r2SCAN+U gives CsCrF<sub>3</sub> (cesium chromium fluoride) (P4/mmm) a computed direct gap E<sub>g</sub>^dir of 1.56 eV.
DFT-HSE06 gives BaZnOTe (Cmcm) a computed direct gap E<sub>g</sub>^dir of 2.50 eV, a theoretical density of 6.07 g/cm³ and a ΔE vs. competing phases of 108 meV/atom.
DFT-r2SCAN gives LiTaOsSn (F-43m) a computed direct gap E<sub>g</sub>^dir of 1.76 eV.
r2SCANh predicts that KLaAlF7 (P21) has a computed direct gap E<sub>g</sub>^dir of 8.79 eV and a theoretical density of 4.04 g/cm³.
DFT-HSE06 predicts that Rb<sub>2</sub>LiLuF<sub>6</sub> (rubidium lithium lutetium fluoride) (Fm-3m) has a computed direct gap E<sub>g</sub>^dir of 9.22 eV.
HSE06+D3 gives Hg<sub>5</sub>S<sub>3</sub> (mercury sulfide) (C2) a computed direct gap E<sub>g</sub>^dir of 1.70 eV, a computed electronic band gap E<sub>g</sub> with SOC included of 0.85 eV, a theoretical density of 9.56 g/cm³ and a ΔE vs. competing phases of 48 meV/atom.
DFT-r2SCAN predicts that MgCd(N<sub>3</sub>)<sub>4</sub> (I-4) has a computed direct gap E<sub>g</sub>^dir of 4.29 eV.
DFT-PBE gives orthorhombic GdScO<sub>3</sub> a computed direct gap E<sub>g</sub>^dir of 3.34 eV.
DFT-r2SCAN predicts that Ti<sub>2</sub>Si<sub>3</sub>O<sub>10</sub> (Fdd2) has a computed direct gap E<sub>g</sub>^dir of 3.87 eV.
r2SCANh gives Sr<sub>2</sub>TiO<sub>4</sub> (strontium titanium oxide) (Pnma) a computed direct gap E<sub>g</sub>^dir of 5.22 eV, a computed electronic band gap E<sub>g</sub> with SOC included of 5.10 eV, a theoretical density of 3.96 g/cm³ and a ΔE vs. competing phases of 31 meV/atom. In experiments on Sr2TiO4 (I4/mmm), the density is 4.7 g/cm³. In experiments on Sr2TiO4 (Ruddlesden-Popper n=1 layered perovskite, tetragonal, I4/mmm), the band gap is 3.33 eV (powder, UV-Vis diffuse reflectance).
DFT-HSE06 gives CaSnN2 (R-3m, #166) a computed direct gap E<sub>g</sub>^dir of 2.90 eV. Measurements on it find a band gap of 2.3 eV (UV-vis diffuse reflectance).
DFT-HSE06 predicts that CuScHfS4 (P3m1) has a computed direct gap E<sub>g</sub>^dir of 0.98 eV.
DFT-r2SCAN gives fergusonite LuTaO<sub>4</sub> (C2/c) a computed direct gap E<sub>g</sub>^dir of 4.76 eV.
r2SCAN+rVV10 gives SrPb<sub>2</sub>Cl<sub>6</sub> (strontium lead chloride) (P3) a computed direct gap E<sub>g</sub>^dir of 3.81 eV.
DFT-PBE predicts that CsSiF5 (Cmc21) has a computed direct gap E<sub>g</sub>^dir of 6.52 eV.
DFT-HSE06 gives YBiTeI (R-3m) a computed direct gap E<sub>g</sub>^dir of 1.13 eV.
DFT-HSE06 predicts that Na2PS3 (C2/m) has a computed direct gap E<sub>g</sub>^dir of 4.20 eV.
DFT-r2SCAN gives RbInH<sub>2</sub> (rubidium indium hydride) (I4<sub>1</sub>/amd) a computed direct gap E<sub>g</sub>^dir of 0.82 eV.
DFT-HSE06 gives CsYW<sub>2</sub>O<sub>8</sub> (cesium yttrium tungsten oxide) (P-3m1) a computed direct gap E<sub>g</sub>^dir of 6.37 eV, a theoretical density of 4.48 g/cm³ and a ΔE vs. competing phases of -23 meV/atom.
DFT-HSE06 predicts that Na2TiTeO6 (P21/c) has a computed direct gap E<sub>g</sub>^dir of 3.63 eV.
DFT-HSE06 predicts that rock-salt BeO has a computed direct gap E<sub>g</sub>^dir of 10.83 eV and a theoretical density of 3.54 g/cm³. In the lab, BeO (P63mc) shows a density of 2.9 g/cm³ (discontinuous fibre). In the lab, BeO (wurtzite, P63mc) shows a band gap of 10.5 eV (approximate value).
DFT-HSE06 predicts that Lu2ZrO3F4 (C2) has a computed direct gap E<sub>g</sub>^dir of 6.75 eV.
r2SCAN+rVV10 gives CsNb<sub>3</sub>O<sub>2</sub>N<sub>4</sub> (Immm) a computed direct gap E<sub>g</sub>^dir of 1.52 eV.
DFT-HSE06 gives TaSe<sub>2</sub>Cl<sub>2</sub> (C2/m) a computed direct gap E<sub>g</sub>^dir of 1.27 eV.